{"compound": "chalcopyrite copper gallium sulfide", "system": "biaxially strained by -1.5% in the (001) plane", "method": "DFT-PBEsol", "E_strained − E_unstrained [meV/atom]": 2.736, "mean in-plane stress (negative in compression) [GPa]": -1.619}
{"compound": "rhombohedral ZnCd4SSe4", "space_group": "R3m", "method": "DFT-r2SCAN", "frequency of the lowest Γ-point optical mode (negative values denote imaginary frequencies) [cm-1]": 24.97}
{"compound": "VRhSb", "space_group": "F-43m", "system": "at 7.5 GPa", "method": "SCAN", "magnetic moment [μ_B/atom]": 0.3}
{"compound": "orthorhombic AuMgBa2", "space_group": "Amm2", "method": "r²SCAN+SOC", "density of states N(E) averaged over approximately EF ± 0.2 eV [states/eV per atom]": 0.772, "average Fermi velocity [10⁵ m/s]": 3.206}
{"compound": "InGaSe2", "space_group": "P3m1", "method": "vdW-DF3-opt1", "mean atomic volume [Å^3/atom]": 26}
{"compound": "NaBC", "space_group": "P63/mmc", "system": "-3% biaxial strain in the (0001) plane", "method": "DFT-r2SCAN", "remark": "doubtful", "static dielectric constant κ": 10}
{"compound": "CdZnSe2", "space_group": "Pmc21", "method": "DFT-HSE06", "remark": "without LO-TO splitting", "maximum zone-center phonon frequency (no LO-TO splitting) [cm-1]": 210}
{"compound": "tetragonal GaAg5Zr", "space_group": "P4/mmm", "system": "lattice fixed to that of ZrPd5Ga", "method": "DFT-r2SCAN", "density of states N(E) averaged over approximately EF ± 0.2 eV [states/eV per atom]": 0.844}
{"compound": "hexagonal Zn4AuZr", "space_group": "P6/mmm", "method": "SevenNet-l3i5 (machine-learned potential)", "E_f [eV/atom]": -0.3}
{"compound": "orthorhombic AlCuPtRh", "space_group": "Pmmm", "method": "DFT-HSE06", "calculated energy gap [eV]": 0.0}
{"compound": "trigonal Ga7InSe6S2", "space_group": "P3m1", "system": "uniaxial ε_[11-20] = +2%, ε⊥ = 0", "method": "r²SCAN+D3(BJ)", "E_strained − E_unstrained [meV/atom]": 2.976, "tension-positive uniaxial stress [GPa]": 1.911}
{"compound": "tetragonal AgTlSe", "space_group": "P4/nmm", "method": "DFT (LDA)", "E_f [eV/atom]": -0.2, "experiment": "AgTlSe (Pnma): formation enthalpy -74.3 kJ/mol (298 K, EMF)"}
{"compound": "MnAgZnIn", "space_group": "P4mm", "method": "DFT-r2SCAN", "remark": "without LO-TO splitting", "maximum zone-center phonon frequency (no LO-TO splitting) [cm-1]": 193}
{"compound": "cubic GaP2", "space_group": "Pa-3", "system": "lattice fixed to that of SiP2", "method": "r²SCAN-L", "remark": "doubtful", "density of states N(E) averaged over approximately EF ± 0.4 eV [states/eV per atom]": 0.407}
{"compound": "cubic silver tetracyanoborate", "space_group": "P-43m", "method": "DFT-PBEsol", "static dielectric constant κ": 3}
{"compound": "tetragonal AuSiP2", "space_group": "P-4m2", "method": "DFT (LDA)", "density of states N(E) averaged over approximately EF ± 0.2 eV [states/eV per atom]": 0.381, "average Fermi velocity [10⁵ m/s]": 4.452, "VRH shear modulus G [GPa]": 36.54, "VRH Young's modulus [GPa]": 98.47, "elastic stiffness coefficient c11 [GPa]": 140.8, "elastic stiffness coefficient c12 [GPa]": 71.96}
{"compound": "cubic PbOsNbLi", "space_group": "F-43m", "method": "SCAN", "directionally averaged hole effective mass (harmonic mean) [m_0]": 0.462}
{"compound": "monoclinic Cd2Zn2SeTe3", "space_group": "C2", "method": "DFT-PBEsol", "mean atomic volume [Å^3/atom]": 29}
{"compound": "rock-salt TiC", "space_group": "Fm-3m", "system": "+1% uniaxial strain along [110]", "method": "GFN1-xTB (tight binding)", "remark": "without LO-TO splitting", "maximum zone-center phonon frequency (no LO-TO splitting) [cm-1]": 387}
{"compound": "hcp Ir", "space_group": "P63/mmc", "method": "PET-OMAD-S (machine-learned potential)", "Debye temperature derived from elastic moduli [K]": 385.7, "experiment": "Ir (phase not stated): Debye temperature 420 K (low temperature limit)"}
{"compound": "Hg3BiClI2", "space_group": "Pm", "system": "on the lattice of Cd3BiClI2", "method": "DFT-r2SCAN", "calculated energy gap [eV]": 0.0}
{"compound": "half-Heusler CdNaAs", "method": "RPA@r²SCAN", "E_f [eV/atom]": -0.4}
{"compound": "tetragonal AlZn2V", "space_group": "P4/mmm", "method": "DFT-HSE06", "incompressibility [GPa]": 126}
{"compound": "rhombohedral ordered ZnS0.5Te0.5", "space_group": "R3m", "system": "biaxially strained by +3% in the (10-10) plane", "method": "GLLB-SC", "calculated minimum direct energy gap [eV]": 0.454}
{"compound": "tetragonal Mg2BaGe2", "space_group": "I4/mmm", "system": "lattice fixed to that of BaMg2Au2", "method": "r²SCAN+SOC", "density of states N(E) averaged over approximately EF ± 0.2 eV [states/eV per atom]": 0.505}
{"compound": "Mg2Cu3As", "space_group": "R-3m", "method": "DFT (LDA)", "calculated energy gap [eV]": 0.0}
{"compound": "monoclinic ScHgOSe", "space_group": "C2/m", "method": "r²SCAN0", "calculated energy gap [eV]": 2.3}
{"compound": "tetragonal Ir4ZrMg3", "space_group": "P4/mmm", "method": "SevenNet-0 (machine-learned potential)", "E_f [eV/atom]": -0.5}
{"compound": "NaAuBaSe2", "space_group": "P2/c", "method": "MACE-MPA-0 (machine-learned potential)", "incompressibility [GPa]": 29}
{"compound": "orthorhombic AlIn3As3Sb", "space_group": "Pmm2", "method": "DFT-PBEsol", "E_f [eV/atom]": -0.2}
{"compound": "rhombohedral ordered Si0.25Ge0.75", "space_group": "R3m", "method": "DFT-HSE06", "mean atomic volume [Å^3/atom]": 22}
{"compound": "Be2ZnAs2", "space_group": "P3m1", "method": "DFT (LDA)", "density of states N(E) averaged over approximately EF ± 0.2 eV [states/eV per atom]": 0.155}